{"compound": "alpha-silver gallate", "system": "Zr atom occupying a Ga lattice site (Zr_Ga), 1 out of 7", "method": "TASK", "computed max. energy gap near EF [eV]": 1.648, "computed highest occupied to lowest unoccupied eigenvalue gap [eV]": 0.000, "measured": "undoped AgGaO2 (R-3m): optical gap = 2.4 eV (powder, optical onset)"}
{"compound": "ScInZnSe3", "space_group": "P21/m, #11", "method": "HSEsol", "computed minimum direct band gap [eV]": 2.021}
{"compound": "LaAgGa2Al", "space_group": "I-4m2, #119", "system": "(100) face, 8.5 Å thick layer", "method": "DFT (r2SCAN)", "near-Fermi-level density of states (DOS, window half-width ≈ 0.2 eV) [states/eV per atom]": 0.441}
{"compound": "Sc5Co2As", "space_group": "Fmmm, #69", "method": "HSEsol", "near-Fermi-level density of states (DOS, window half-width ≈ 0.4 eV) [states/eV per atom]": 0.743}
{"compound": "Hg4SiGe3S4", "space_group": "Cm", "method": "PET-OMAD-S (machine-learned potential)", "bulk modulus K [GPa]": 25}
{"compound": "In6TeS2Se3", "space_group": "Cm, #8", "system": "neutral Te antisite on the S site (Te_S) (site 2 of 2), calculated in a cell of 36 atoms", "method": "rVV10", "computed highest occupied to lowest unoccupied eigenvalue gap [eV]": 0.097}
{"compound": "Sc3Mn2PdGe3", "space_group": "Amm2, #38", "system": "(010) face, 16.9 Å thick layer", "method": "DFT (r2SCAN)", "remark": "not the ground state", "computed bandgap energy [eV]": 0.00}
{"compound": "La4PdPSe2", "space_group": "P2/m, #10", "method": "MS1", "formation enthalpy [eV atom⁻¹]": -1.62}
{"compound": "Ag2AlGaS4", "space_group": "I-4, #82", "method": "HSE06@PBE", "computed bandgap energy [eV]": 2.69}
{"compound": "Bi6TeO12", "space_group": "R-3", "system": "Sb substituting for Bi, 1 in 12", "method": "mBEEF", "remark": "doubtful: it includes the strain energy of another functional's geometry", "energy of substitution [eV]": -0.25}
{"compound": "BaBi2O6", "space_group": "Fddd, #70", "system": "(010) face, 6.1 Å thick layer", "method": "hybrid DFT (HSE06)", "surface energy per unit area [J m-2]": 0.72}
{"compound": "Li2IrCl6", "space_group": "R-3", "system": "sheet, 1 layer", "method": "rVV10", "net magnetization [μ_B/atom]": 0.11}
{"compound": "powellite (calcium molybdenum oxide)", "system": "(001) face, 11.3 Å thick layer", "method": "HSE06@PBE", "computed bandgap energy [eV]": 5.19, "measured": "bulk CaMoO4 (tetragonal scheelite, I41/a): band gap = 4.5 eV (single crystal, optical absorption)"}
{"compound": "rutile-type ruthenium oxide", "system": "(100) face, 6.7 Å thick layer", "method": "PET-OMAD-S (machine-learned potential)", "surface energy per unit area [J m-2]": 1.73}
{"compound": "Hf3Ti2Se9Te", "space_group": "P3m1", "system": "neutral Te-on-Ti antisite (next to 6 Se), 45-atom cell", "method": "r²SCAN+SOC", "near-Fermi-level density of states (DOS, window half-width ≈ 0.4 eV) [states/eV per atom]": 0.213}
{"compound": "ordered GaP0.4Sb0.6", "space_group": "Imm2, #44", "method": "HLE16", "reciprocal of the direction-averaged inverse hole effective mass [m0]": 0.087}
{"compound": "AuBiOSe", "space_group": "P21, #4", "method": "DFT-LDA", "computed max. energy gap near EF [eV]": 0.734, "computed highest occupied to lowest unoccupied eigenvalue gap [eV]": 0.734}
{"compound": "HgZn2S2Se", "space_group": "R3m, #160", "system": "(11-20) face, 7.9 Å thick layer", "method": "DFT (PBEsol)", "surface energy per unit area [J m-2]": 0.23}
{"compound": "La4Sc", "space_group": "I4/mmm, #139", "system": "(110) face, 5.1 Å thick layer", "method": "hybrid DFT (HSE06)", "near-Fermi-level density of states (DOS, window half-width ≈ 0.2 eV) [states/eV per atom]": 1.371}
{"compound": "Sn2BiSbSeS4", "space_group": "Cm, #8", "method": "DFT (r2SCAN)", "D_calc [g/cm^3]": 5.248, "nearest-neighbor distance averaged over all atoms [Å]": 2.617, "unit-cell parameter a [Å]": 13.01, "lattice constant b [Å]": 5.739, "c-axis length [Å]": 9.227, "conventional unit cell angle β [°]": 134.6}
{"compound": "Nb2Pt3S8Se2", "space_group": "P-3m1, #164", "system": "neutral S antisite on the Nb site (S_Nb), calculated in a cell of 45 atoms", "method": "rMS-RPBEl", "remark": "doubtful: the cells may differ in a second way, such as a distortion that only some of them made, so their differences needn't come from the stated change", "near-Fermi-level density of states (DOS, window half-width ≈ 0.4 eV) [states/eV per atom]": 0.245}
{"compound": "Ag7Sn", "space_group": "Fm-3m, #225", "system": "neutral interstitial C atom (C_i), Ag-rich case, periodic cell with 32 atoms", "method": "MS-PBEl", "remark": "doubtful: it includes the strain energy of another functional's geometry", "formation energy [eV]": 4.00}
{"compound": "Cu2Cr3SbSe8", "space_group": "R-3m", "method": "PBEsol+DMFT", "maximum PM-phase persistent d-shell moment [μ_B]": 3.165, "largest instantaneous d-shell moment m_inst [μ_B]": 3.404}
{"compound": "Cu8Sn", "space_group": "I4/mmm, #139", "system": "(100) face, 7.8 Å thick layer", "method": "DFT (r2SCAN)", "surface energy per unit area [J m-2]": 1.50}